Simulation summary

- Ta2SrBa3O9 (P-3m1), biaxial ε∥ = +2.4%, (10-10) plane: TM volume per atom 16.1 Å3/atom [lab value: unstrained Ta2SrBa3O9 (P63/mmc): volume = 16.34 Å³/atom (diffraction)]